crystal; space group; system; method; remark; result; expt.
Pt-Co-Al compound Pt2CoAl; P4/mmm, #123; -; r2SCAN meta-GGA; -; "density of states within about 0.2 eV of the Fermi level 0.461 states/eV per atom; mean Fermi velocity 3.530 10⁵ m/s; spin polarisation near the Fermi level -55.99 %; largest spin moment on one atom 2.000 μB"; -
titanium sulfide (TiS); P6_3/mmc, #194; under uniaxial strain of -3.6% in the [1-100] direction; DFT-LDA; -; "density of states within about 0.2 eV of the Fermi level 0.449 states/eV per atom; mean Fermi velocity 2.908 10⁵ m/s; energy relative to the unstrained cell 10.90 meV/atom; uniaxial stress, positive in tension -7.327 GPa"; -
barium magnesium gallium silicide (BaMg4Ga2Si); P4/mmm, #123; -; DFT (PBEsol); -; "density of states within about 0.2 eV of the Fermi level 0.337 states/eV per atom; shear modulus (Hill average) 33.80 GPa; Young's modulus (Hill average) 81.53 GPa; elastic constant C11 84.45 GPa; elastic constant C12 29.05 GPa; elastic constant C13 25.25 GPa"; -
molybdenum cobalt silicide (Mo4CoSi); I422, #97; -; GAM; -; density of states within about 0.2 eV of the Fermi level 0.980 states/eV per atom; -
MgTaCu2; Fm-3m; -; BEEF-vdW; -; "density of states within about 0.2 eV of the Fermi level 0.514 states/eV per atom; mean Fermi velocity 4.668 10⁵ m/s; shear modulus (Hill average) 57.87 GPa; Young's modulus (Hill average) 150.3 GPa; elastic constant C11 167.3 GPa; elastic constant C12 103.0 GPa"; -
Sc-Cu-Ga compound ScCu4Ga; Cmmm, #65; in the unit cell of YCu4Ga; r2SCAN+SOC; -; density of states within about 0.2 eV of the Fermi level 0.502 states/eV per atom; -
Y-Au-Ga compound YAu2Ga3; P6/mmm, #191; in the unit cell of YRh2Ga3; AM05; -; density of states within about 0.2 eV of the Fermi level 0.269 states/eV per atom; -
L12 FePt3; Pm-3m; +1.6% biaxial strain in the (001) plane; r2SCAN+rVV10; not the ground state; "density of states within about 0.2 eV of the Fermi level 0.744 states/eV per atom; mean Fermi velocity 4.193 10⁵ m/s; spin polarisation near the Fermi level -27.13 %; largest spin moment on one atom 3.524 μB"; unstrained FePt3 (Pm-3m): ordered moment 3.3 μB (for Fe)
niobium germanide (Nb5Ge); Cmmm, #65; -; SCAN+rVV10; -; density of states within about 0.2 eV of the Fermi level 0.758 states/eV per atom; -
RhCaGeSi2; I4mm, #107; -; HSEsol; -; "density of states within about 0.2 eV of the Fermi level 0.300 states/eV per atom; elastic constant C11 95.96 GPa; elastic constant C12 133.2 GPa; elastic constant C13 94.17 GPa; elastic constant C33 185.5 GPa; elastic constant C44 42.87 GPa"; -
Cu; Fm-3m; +2% uniaxial strain along [110]; WC; -; "density of states within about 0.2 eV of the Fermi level 0.301 states/eV per atom; mean Fermi velocity 10.84 10⁵ m/s; Drude plasma energy (mean over directions) 9.005 eV; resistivity times mean free path, ρλ (mean over directions) 6.601 10⁻¹⁶ Ω m²"; unstrained Cu (Fm-3m): plasma energy 8.76 eV (Drude fit to optical data)
vanadium niobium germanide (VNbGe4); C2/m, #12; -; r2SCAN meta-GGA; -; density of states within about 0.2 eV of the Fermi level 0.359 states/eV per atom; -
Cu-Ag-Zn compound Cu2AgZn; P4/mmm, #123; in the unit cell of Pd2AgZn; HSE03; -; "density of states within about 0.2 eV of the Fermi level 0.289 states/eV per atom; mean Fermi velocity 10.55 10⁵ m/s"; -
Fe-Al compound FeAl; Imma, #74; at 2 GPa; DFT-LDA; -; "density of states within about 0.2 eV of the Fermi level 0.709 states/eV per atom; mean Fermi velocity 3.219 10⁵ m/s; spin polarisation near the Fermi level -50.73 %; largest spin moment on one atom 2.077 μB"; FeAl (Pm-3m) at ambient pressure: ordered moment 0 μB (for Fe)
Ga2Ni2RuCuV2; C222, #21; -; HISS; doubtful: it relaxed to a cell whose proportions differ from the given one's by over 8%; density of states within about 0.2 eV of the Fermi level 0.386 states/eV per atom; -
Ru2CoAl4; R-3m; -; DFT-LDA; -; density of states within about 0.2 eV of the Fermi level 0.498 states/eV per atom; -